How well do first-principles methods describe Na3Gd(BO3)2 (P21/c)?

Volume
- calculated, r²SCAN: 11.84 Å³/atom
- measured: 12.04 Å³/atom (293 K, diffraction)